Calculated properties

Q: What does DFT-PBE give for NaTl-type LiZn in Fd-3m?
A: The heat of formation is -0.21 eV/atom.

Q: What does optB88-vdW give for Ge₂Ga₂Te₅ in #164?
A: The heat of formation is -0.17 eV/atom.

Q: What does DFT-PBEsol give for YAuCu4 in F-43m (remark: doubtful: it includes the strain energy of another functional's geometry)?
A: The heat of formation is -0.35 eV/atom.

Task: estimate the PBE+U result for HgFe₂P₂O₈ in #70.
Answer: heat of formation -2.07 eV/atom

Task: estimate the DFT-PBEsol result for MnAs₂O₆ in #162.
Answer: heat of formation -1.24 eV/atom

Task: estimate the MACE-MPA-0 (machine-learned potential) result for SnPbCO in #156 (remark: doubtful: it includes the strain energy of another functional's geometry).
Answer: heat of formation 0.02 eV/atom

Q: What does WC give for SnGeSi₂O₈ in #10 (remark: doubtful: it includes the strain energy of another functional's geometry)?
A: The heat of formation is -2.04 eV/atom.

Q: What does MACE-MPA-0 (machine-learned potential) give for InBiO2 in P4mm?
A: The heat of formation is -1.18 eV/atom.

Q: What does PBE+U give for Mn₄KF₁₃ in #82?
A: The heat of formation is -2.71 eV/atom.

Task: estimate the DFT-PBE result for baddeleyite-type TiO2 in P21/c.
Answer: heat of formation -3.01 eV/atom
Experimentally, TiO2 (P42/mnm) has a formation enthalpy of -943.9 kJ/mol (298 K, CODATA review of thermochemical data).

Q: What does DFT (LDA) give for Ta2SbVO10 in Pm?
A: The heat of formation is -2.62 eV/atom.

Task: estimate the PET-MAD-S 1.6+D3(BJ) (machine-learned potential) result for In₄PAs₂Sb in #156 (P3m1 configuration, 30% heteroatomic pairs).
Answer: heat of formation -0.29 eV/atom

Task: estimate the PET-MAD-S 1.6 (machine-learned potential) result for cadmium monosulfide in #186 (starting from the P63mc structure).
Answer: heat of formation -0.83 eV/atom
Measurements on CdS (hexagonal, P63mc) find a formation enthalpy of -0.7742 eV/atom (298 K).

Q: What does DFT-PBEsol give for Ti₂HfPb₃O₉ in #35?
A: The heat of formation is -2.50 eV/atom.

Q: What does DFT-PBEsol give for Sr2TiRuO6 in I4/m?
A: The heat of formation is -2.60 eV/atom.

Q: What does PBE+D3(BJ) give for SnW₃S₅Se₃ in #156?
A: The heat of formation is -0.58 eV/atom.

Q: What does DFT-PBEsol give for Pd₂ZrSrP₂ in #160?
A: The heat of formation is -0.81 eV/atom.

Task: estimate the DFT (LDA) result for Hf₂SnBaO₆ in #123 (remark: doubtful: it includes the strain energy of another functional's geometry).
Answer: heat of formation -3.19 eV/atom

Task: estimate the DFT (LDA) result for CdMgSe2 in P-6m2 (remark: doubtful: it includes the strain energy of another functional's geometry).
Answer: heat of formation -0.55 eV/atom

Q: What does DFT (LDA) give for TaRuTe₄ in #10 (remark: doubtful: it includes the strain energy of another functional's geometry)?
A: The heat of formation is -0.15 eV/atom.

Task: estimate the DFT (r2SCAN) result for PbZn₂GeO₆ in #146 (remark: doubtful: it includes the strain energy of another functional's geometry).
Answer: heat of formation -1.50 eV/atom

Task: estimate the DFT (r2SCAN) result for FePd in Pm-3m (remark: not the ground state).
Answer: heat of formation -0.02 eV/atom

Q: What does LAK give for TiWO5 in Pmc21 (remark: doubtful: it includes the strain energy of another functional's geometry)?
A: The heat of formation is -2.66 eV/atom.

Task: estimate the DFT-PBEsol result for In3AlN2P2 in P3m1.
Answer: heat of formation -0.04 eV/atom

Task: estimate the r²SCAN+rVV10 result for TiCu₂SrSe₄ in #40 (remark: doubtful: it includes the strain energy of another functional's geometry).
Answer: heat of formation -1.09 eV/atom

Task: estimate the PET-MAD-S 1.6 (machine-learned potential) result for Ti2Ta in P3m1.
Answer: heat of formation 0.07 eV/atom

Q: What does DFT-PBE give for AlGa₂ScO₆ in #148 (R3̄ configuration, 0% heteroatomic pairs)?
A: The heat of formation is -2.50 eV/atom.

Q: What does MACE-MPA-0+D3(BJ) (machine-learned potential) give for Zn₃Mg₄O₇ in #44?
A: The heat of formation is -2.34 eV/atom.

Task: estimate the PET-MAD-S 1.6+D3(BJ) (machine-learned potential) result for Ga8Te2Se5S in P3m1.
Answer: heat of formation -0.62 eV/atom

Q: What does DFT (LDA) give for SnNbS₃Se in #156 (remark: doubtful: it includes the strain energy of another functional's geometry)?
A: The heat of formation is -0.72 eV/atom.

Task: estimate the RPBE result for Ru2PtAgAl4 in R-3m (remark: doubtful: it includes the strain energy of another functional's geometry).
Answer: heat of formation -0.54 eV/atom

Q: What does SevenNet-l3i5+D3(BJ) (machine-learned potential) give for diantimony tritelluride in #166?
A: The heat of formation is -0.14 eV/atom.
Experiment gives it a formation enthalpy of -56.5 kJ/mol, or -0.117 eV/atom (rhombohedral, 298 K).